Calculated properties

We ran HSE06 on FePdNi (C2/m) (remark: doubtful: it relaxed to a cell whose proportions differ from the given one's by over 8%) and found that its calculated band gap is 0.00 eV.
When Ga$_3$AgPtPd$_3$La$_2$ (Cm) ((001) in-plane biaxial strain of -3%) is calculated with PBEsol, the density of states within about 0.4 eV of the Fermi energy is 0.471 states/eV per atom, the elastic strain energy is 10.63 meV per atom and the average in-plane stress (tensile positive) is -3.594 GPa.
When ZrK$_2$PoO$_6$ (Fm$\bar{3}$m) is calculated with r2SCAN, the volume is 14.0 Å³ per atom.
We ran r2SCAN on MoTiZr$_2$N$_4$ (P2/m) ((100) in-plane biaxial strain of +1.5%) and found that its distance from Ti to its farthest first-shell neighbor is 2.186 Å and its out-of-plane strain ε$_⊥$ for the (100) orientation is -1.248 %.
When CdNaI$_3$ (R$\bar{3}$) ((0001) in-plane biaxial strain of -1%) is calculated with HSE06, the electron effective mass is 0.28 m₀.
We ran MS-B86bl on SnPbTe$_2$ (P$\bar{1}$) (P$\bar{1}$ ordering) (remark: doubtful: it includes the strain energy of another functional's geometry) and found that its total energy with respect to the C2/m-ordered phase is 0.834 meV per atom.
When MoSbF$_6$ (R$\bar{3}$) is calculated with PBEsol, the formation energy is -2.18 eV per atom.
We ran RPA@r2SCAN on Sc2Zn (I4/mmm) and found that its formation energy is -0.22 eV per atom.
When nitrogen (N) (Immm) (pressurized to 3 GPa) is calculated with TASK, the lowest photon energy hν with α ≥ 10 μm⁻¹ is 8.904 eV, the R at 589 nm is 3.395 %, the refractive index at 589 nm is 1.452, the k at 589 nm is 0.000, the refractive index at 193 nm is 1.577 and the k at 193 nm is 0.000. In the lab, N2 (solid) at ambient pressure shows a refractive index of 1.22 (4 K).
When Pb$_2$H$_3$Br (P$\bar{3}$m1) is calculated with PBEsol, the volume is 17.1 Å³ per atom.
We ran LDA on Cs2MnBr4 (I4/mmm) (on the lattice of Cs2MnCl4) and found that its net spin moment is 0.69 μ_B/atom.
We ran MACE-MPA-0+D3(BJ) (machine-learned potential) on Ba2MoO5 (I4mm) (remark: without LO-TO splitting) and found that its highest Γ-point phonon frequency is 855 cm^-1.
We ran MACE-MPA-0 (machine-learned potential) on Cu$_5$AgP (P4/mmm) and found that its formation energy is 0.03 eV per atom.
We ran PBEsol on Mn2RuC6As6 (P-31m) (remark: not the ground state) and found that its max. atomic spin moment m$_s$ is 3.843 Bohr magnetons.
When LiNbO3-type MnTiO$_3$ is calculated with r2SCAN (remark: not the ground state), the calculated band gap is 1.34 eV.
We ran Stillinger-Weber (force field) on Cd$_5$S$_2$SeTe$_2$ (Cm) and found that its lowest q = 0 optical phonon frequency ν$_{opt}$ (minus sign if imaginary) is 63.28 cm^-1.
When MoHf$_4$ (R$\bar{3}$m) is calculated with PET-OMat-S (machine-learned potential), the lowest q = 0 optical phonon frequency ν$_{opt}$ (minus sign if imaginary) is 68.68 cm^-1.
When AlYSc$_2$N$_4$ (P4mm) is calculated with PET-OMat-S (machine-learned potential), the formation energy is -1.56 eV per atom.
We ran PET-OMAD-S (machine-learned potential) on wurtzite gallium phosphide (shear strain of +1.5% between the [1$\bar{1}$00] and [0001] directions) and found that its elastic strain energy is 0.576 meV per atom and its tangential stress is 0.585 GPa.
When Fe$_3$Cr$_5$Mn$_3$Si$_5$ (R3m) is calculated with r2SCAN (remark: doubtful: the cells may be in different spin or electronic states, so their differences needn't come from the stated change), the density of states within about 0.4 eV of the Fermi energy is 0.571 states/eV per atom.
We ran r2SCAN on Ga$_4$Zr$_3$ (Immm) ((001) in-plane biaxial strain of +1%) and found that its volume is 18.9 Å³ per atom.
When Ba5ZnCd5 (Amm2) (+2% biaxial strain in the (001) plane) is calculated with HSE06, the volume is 37.4 Å³ per atom.
We ran r2SCAN on Pt$_7$Mn$_3$ (C2/m) ([010] axis strained uniaxially by -1%) and found that its distance from Pt to its farthest first-shell neighbor is 2.824 Å and its mean transverse normal strain is 0.394 %.
When Co$_3$Ta (P6$_3$/mmc) is calculated with PBEsol+DMFT, the largest paramagnetic-state d-shell local moment at long times is 0.215 Bohr magnetons, the largest instantaneous d-shell magnetic moment is 1.445 Bohr magnetons and the quasiparticle mass enhancement is 1.488.
When antiperovskite SnCa$_3$O ((110) in-plane biaxial strain of +0.75%) is calculated with OFR2, the volume is 22.2 Å³ per atom. In experiments on unstrained SnCa3O (Pm-3m), the volume is 22.59 Å³/atom (diffraction).
When Cd$_2$SeTe (P$\bar{4}$m2) ([100] axis strained uniaxially by +3%) is calculated with LDA, the calculated smallest direct gap is 0.298 eV.
We ran PBEsol on Fe$_3$Ta$_2$Zr (P4/mmm) ((100)-layered antiferromagnetic order) and found that its net spin moment is 0.00 μ_B/atom.
When MoNb$_2$ZrC$_4$ (R$\bar{3}$m) is calculated with WC, the density of states within about 0.2 eV of the Fermi energy is 0.371 states/eV per atom.
When SiSb$_2$Te$_4$ (R3m) (R3m atomic arrangement with 10% mixed pairs) is calculated with SCAN+rVV10 (remark: doubtful: it includes the strain energy of another functional's geometry), the energy relative to the R$\bar{3}$m ordering with 40% unlike pairs is 14.58 meV per atom.
We ran PBEsol on Zn$_2$Co$_3$Nb$_2$ (R$\bar{3}$m) ((10$\bar{1}$0)-layered antiferromagnetic order) and found that its R at 589 nm is 51.70 %, its refractive index at 589 nm is 4.023, its k at 589 nm is 2.844, its refractive index at 193 nm is 1.102 and its k at 193 nm is 2.429.
When AsP$_3$ (R3m) ((0001) in-plane biaxial strain of -1.5%) is calculated with r2SCAN+D3(BJ), the volume is 21.8 Å³ per atom.
When Pb$_2$Cd$_2$Se$_3$Te (P3m1) is calculated with PBEsol, the lowest photon energy hν with α ≥ 10 μm⁻¹ is 1.650 eV, the R at 589 nm is 31.80 %, the refractive index at 589 nm is 3.223, the k at 589 nm is 1.033, the refractive index at 193 nm is 1.288 and the k at 193 nm is 1.886.